Relaxed structures from a DFT study of γ-InSe (R3m) with P on 6.25% of the Se sites (1.1×10²¹ cm⁻³); bulk layered crystal, periodic array of neutral dopants, site beside 3 In (in its layer's lower half, along z), at the undoped r2SCAN+rVV10 lattice

They can include metastable forms, forms that only their symmetry keeps from distorting, and reference structures, such as a clean host or a free molecule. Many lattices were held, and may come from another functional.

A doped cell (In16PSe15), relaxed in r2SCAN+rVV10 on the undoped crystal's lattice:
{"group": "R3m", "cell": {"a": 8.038, "c": 50.504}, "sites": [["In", "3a", 0, 0, 0.0544], ["In", "3a", 0, 0, 0.4995], ["In", "3a", 0, 0, 0.5548], ["In", "3a", 0, 0, 0.9991], ["In", "9b", 0, 0.5, 0.4996], ["In", "9b", 0.001, 0.5005, 0.555], ["In", "9b", 0.0014, 0.5007, 0.0535], ["In", "9b", 0.1741, 0.3483, 0.3311], ["P", "3a", 0, 0, 0.6413], ["Se", "3a", 0, 0, 0.1411], ["Se", "3a", 0, 0, 0.2465], ["Se", "3a", 0, 0, 0.7453], ["Se", "9b", 0.0012, 0.5006, 0.2468], ["Se", "9b", 0.1669, 0.3338, 0.4744], ["Se", "9b", 0.1671, 0.3341, 0.9748], ["Se", "9b", 0.1671, 0.3343, 0.0793]]}

A doped cell (In16PSe15), relaxed in r2SCAN+rVV10 on the undoped crystal's lattice:
{"group": "R3m", "cell": {"a": 8.038, "c": 50.504}, "sites": [["In", "3a", 0, 0, 0.0552], ["In", "3a", 0, 0, 0.4991], ["In", "3a", 0, 0, 0.5545], ["In", "3a", 0, 0, 0.9999], ["In", "9b", 0.0004, 0.5002, 0.5547], ["In", "9b", 0.0014, 0.5007, 0.0007], ["In", "9b", 0.1667, 0.3335, 0.8327], ["In", "9b", 0.1741, 0.3482, 0.3897], ["P", "3a", 0, 0, 0.7462], ["Se", "3a", 0, 0, 0.1409], ["Se", "3a", 0, 0, 0.2464], ["Se", "3a", 0, 0, 0.6423], ["Se", "9b", 0.0004, 0.5002, 0.2465], ["Se", "9b", 0.1671, 0.3341, 0.975], ["Se", "9b", 0.1672, 0.3344, 0.4742], ["Se", "9b", 0.1672, 0.3344, 0.0795]]}
